Simulation summary

With TASK, we obtain for rhombohedral Ga3AlAs3Sb (No. 160) a calculated minimum direct band gap of 0.737 eV.

With DSH, we obtain for orthorhombic Ti2SnGeO8 (No. 65) a calculated minimum direct band gap of 4.033 eV.

Calculations on tetragonal CdIn2SiN4 (No. 121) (under 5 GPa pressure) with DSH yield a calculated minimum direct band gap of 2.407 eV.

Calculations on rhombohedral SrLaPSe (No. 160) ((0001) plane strained biaxially by +1.6%) with revM06 yield a calculated minimum direct band gap of 3.356 eV.

Calculations on rhombohedral SbGaF6 (No. 148) (lattice parameters set to SbAlF6 values) with HSE06 yield a calculated minimum direct band gap of 5.402 eV.

Calculations on orthorhombic SnO2 (No. 31) with DD-RSH-CAM+SOC yield a calculated minimum direct band gap of 3.681 eV. As measured, SnO2 (P42/mnm) has a band gap of 3.5 eV (approximate).

With N12, we obtain for monoclinic Bi2S2Te (No. 12) (-0.75% [100] uniaxial strain) a calculated minimum direct band gap of 1.198 eV.

With HSE06, we obtain for tetragonal Al2B3N5 (No. 119) (under 5 GPa pressure) a calculated minimum direct band gap of 4.663 eV.

Calculations on orthorhombic LiO2Cl (No. 63) with HSE06 yield a calculated minimum direct band gap of 5.099 eV.

Calculations on BeCu2SiS4 (I-42m) (+3% biaxial strain in the (100) plane, other dimensions held) with HSE06 yield a calculated minimum direct band gap of 2.643 eV.

With HSE06, we obtain for irarsite (IrAsS) (No. 198) a calculated minimum direct band gap of 3.046 eV.

With HSE06, we obtain for MgCdS2 (P4/mmm) (on the lattice of MgCdSe2) a calculated minimum direct band gap of 1.957 eV.

Calculations on trigonal Hf2ZrS2Se4 (No. 156) with GW (G0W0@PBEsol) yield a calculated minimum direct band gap of 1.931 eV.

Calculations on trigonal MgZn2S3 (No. 156) with HSE06 yield a calculated minimum direct band gap of 3.564 eV.

Calculations on cubic CsCdCl3 (Pm-3m) with BEEF-vdW yield a calculated minimum direct band gap of 2.132 eV. Experimentally, CsCdCl3 (P63/mmc) has an optical gap of 4.75 eV (optical absorption).

Calculations on orthorhombic Ga2AlSb2As (No. 44) with DD-RSH-CAM yield a calculated minimum direct band gap of 1.232 eV.

With r2SCAN+rVV10, we obtain for rhombohedral ScInSb2S6 (No. 160) ((0001) plane strained biaxially by -1.5%) a calculated minimum direct band gap of 1.038 eV.

Calculations on Cu2ZnSiS2Te2 (C2) (-1.5% biaxial strain in the (001) plane) with DD-r2SCANH yield a calculated minimum direct band gap of 1.831 eV.

Calculations on trigonal Mg2PbS3 (No. 164) ((0001) plane strained biaxially by -1%) with M05 yield a calculated minimum direct band gap of 3.516 eV.

With HISS, we obtain for monoclinic Ca4PSbBr2 (No. 10) (lattice parameters set to Ca4PAsBr2 values) a calculated minimum direct band gap of 1.562 eV.

Calculations on zinc-blende AlP (F-43m) with HISS yield a calculated minimum direct band gap of 4.728 eV. In experiments on it, the smallest direct gap is 3.62 eV (zincblende, 298 K).

Calculations on rhombohedral ordered Sn0.5Ge0.125Si0.375 (No. 160) (strained +2.25% in shear between [1-100] and [0001]) with HSE06 (remark: doubtful) yield a calculated minimum direct band gap of 0.341 eV.

With r2SCAN, we obtain for monoclinic ordered Sc0.5Ga0.5N (No. 8) a calculated minimum direct band gap of 2.301 eV.

With r2SCAN, we obtain for rhombohedral YIn3O6 (No. 146) a calculated minimum direct band gap of 2.704 eV.